DFT results

We ran DFT-PBEsol on CsCl-type AlRu and found that its unit cell dimension a is 2.976 angstrom, its mass density is 8.066 g/cm3, its average nearest-neighbour interatomic distance is 2.577 angstrom and its minimum interatomic distance is 2.577 angstrom. As measured, it has a = 2.992 Å (quoted from Fleischer et al.) and a density of 7.87 g/cm³ (CsCl type (B2), theoretical density).